Calculations on C8H8CuN10O4 (P21/c) with r2SCAN+rVV10 yield a saturation magnetisation μ_0M_s of 0.037 T.
Calculations on the Sc-Co-Ni compound Sc2CoNi3 (No. 194) with r²SCAN yield a Drude plasma energy ħΩ_p of 2.33 eV, a r.m.s. Fermi speed of 2.21 ×10⁵ m/s, a product of resistivity and mean free path of 21.3 ×10⁻¹⁶ Ω m², a lowest free-carrier plasma energy of 2.00 eV, a largest principal value of ωp of 2.48 eV and a ρλ along the most favorable axis of 19.4 ×10⁻¹⁶ Ω m².
With r²SCAN, we obtain for calcium hafnium sulfide (Ca2HfS4) (No. 65) a Hf 5d orbital occupancy per atom of 2.5, a S 3p orbital occupancy per atom of 5.1 and a centre of gravity of the occupied S 3p states with respect to the top of the valence band of -1.83 eV.
Calculations on C13H9ClN2O2S (No. 2) with HSE06 yield a calculated direct gap Eg^dir of 3.42 eV and a calculated fundamental gap including spin–orbit effects of 3.27 eV.
Calculations on copper scandium sulfide (CuScS2) (No. 160) with r²SCAN yield an in-plane (ab) hole effective mass of 0.71 mₑ and a m*h,∥c of 0.89 mₑ.
With r²SCAN, we obtain for chromium iron rhodium nitride (Cr2FeRhN) (No. 25) a Cr-3d N(EF) per eV per Cr atom of 0.69, a Fe-3d N(EF) per eV per Fe atom of 0.63, a Rh-4d N(EF) per eV per Rh atom of 0.51 and a N-2p N(EF) per eV per N atom of 0.11.
Calculations on the Ca-Au-Sn compound Ca4Au3Sn (No. 166) with r²SCAN yield a Bader volume averaged over Ca sites of 14.1 Å^3, a Bader volume averaged over Au sites of 34.0 Å^3 and a Bader volume averaged over Sn sites of 38.8 Å^3.
Calculations on the Sc-Zr-Fe-Bi compound Sc3Zr3FeBi2 (No. 189) with r²SCAN yield a magnetic moment at the Sc site of 0.14 μ_B and a magnetic moment at the Fe site of 2.31 μ_B.
Calculations on the Ac-Pt-Sn compound AcPtSn2 (No. 63) with r²SCAN yield a mean Bader charge on actinium atoms of 1.72 e, a mean Bader charge on platinum atoms of -1.50 e and a mean Bader charge on tin atoms of -0.11 e.
With r²SCAN, we obtain for aluminum tungsten oxide (Al2WO6) (No. 136) a K0 of 241 GPa.
With r2SCAN shifted to the HSE06 gap, we obtain for Gd2TeO6 (P212121) an absorption threshold for vertical transitions at α = 1 μm⁻¹ of 5.46 eV, a calculated excess of the optical onset over the energy gap of 0.36 eV, an absorption threshold for vertical transitions at α = 10 μm⁻¹ of 5.98 eV, an α_direct at λ = 589 nm of 0.00 per μm and a theoretical maximum power conversion efficiency of a 0.5 μm thick solar cell from direct absorption of 0.0 %.
With r²SCAN, we obtain for lutetium scandate (No. 194) a formation energy relative to the convex hull of 59 meV atom⁻¹, a cohesion energy of 7.18 eV per atom and a calculated density of 6.80 g/cc.
With r²SCAN, we obtain for La3Fe2 (C2/m) a DOS at EF of 0.99 per eV per atom.
Calculations on calcium silver zinc germanide (Ca2AgZn3Ge4) (No. 115) with r²SCAN yield a zz component of the Ca electric-field-gradient tensor in its principal axis system of 0.92 ×10²¹ V/m², an asymmetry parameter of the electric field gradient at Ca of 0.40, an abs(CQ) for Ca of 0.909 MHz, a highest ν_NQR(Ca) of 0.192 MHz, a zz component of the Ag electric-field-gradient tensor in its principal axis system of -3.03 ×10²¹ V/m² and an asymmetry parameter of the electric field gradient at Ag of 0.00.
Calculations on barium manganese chloride (BaMnCl4) (No. 141) with r2SCAN+U+rVV10 yield a Bader volume averaged over Ba sites of 26.2 Å^3, a Bader volume averaged over Mn sites of 14.3 Å^3 and a Bader volume averaged over Cl sites of 35.8 Å^3.
Calculations on yttrium gallium chloride (YGaCl4) (No. 15) with r2SCAN+rVV10 yield a formation energy relative to the convex hull of 80 meV atom⁻¹, a cohesion energy of 4.14 eV per atom and a calculated density of 2.92 g/cc.
Calculations on magnesium manganese fluoride (Mg2MnF6) (No. 136) with r2SCAN+U shifted to the HSE06 gap yield a long-wavelength refractive index of 1.42, a clamped-ion dielectric permittivity ε(∞) of 2.01, a refractive index n (λ = 589 nm) of 1.42, a long-wavelength refractive-index anisotropy of 0.018, a birefringence at a wavelength of 589 nm of 0.018 and an Abbe number Vd of 100.
Calculations on defect chalcopyrite Al2HgSe4 (No. 82) with r2SCAN shifted to the HSE06 gap yield a calculated excess of the optical onset over the energy gap of 0.04 eV, an absorption threshold for vertical transitions at α = 10 μm⁻¹ of 3.16 eV, an α_direct at λ = 589 nm of 0.00 per μm and a theoretical maximum power conversion efficiency of a 0.5 μm thick solar cell from direct absorption of 13.1 %.
As measured, CsGaS3 (P21/c) has a band gap of 2.78 eV (powder, optical absorption edge). Calculations on cesium gallium sulfide (CsGaS3) (No. 14) with HSE06 yield a calculated energy gap of 3.66 eV.
Calculations on the Cs-Au-Ga compound CsAuGa2 (No. 63) with r²SCAN yield a Ga 4p orbital occupancy per atom of 2.2 and an occupied Ga 4p band centre relative to EF of -3.09 eV.
With r²SCAN, we obtain for calcium yttrium zinc silicide (Ca2YZn4Si4) (No. 71) an ε2^inter(3 eV) of 18 and an ε2^inter(5 eV) of 8.7.
With r²SCAN, we obtain for the Ca-Pd-Pt compound Ca3Pd3Pt (No. 63) an unscreened free-carrier plasma energy ħω_p of 3.22 eV, a minimum Drude plasma frequency over polarization directions of 2.69 eV, a first (lowest) plasmon energy of 9.19 eV, a plasmonic quality factor −ε1/ε2 at 633 nm of 0.09, a solar absorptivity of the opaque material of 47 % and a VLT (10 nm film) of 33 %.
With r2SCAN+rVV10, we obtain for Y4Rh3Bi8 (P-4m2) a Rh–Bi nearest-neighbor distance of 2.66 angstrom, an Y–Rh nearest-neighbor distance of 3.09 angstrom and a NN Bi–Bi separation of 3.21 angstrom.
Calculations on indium selenide (In3Se) (No. 44) with r2SCAN+rVV10 yield a calculated density of 6.60 g/cc.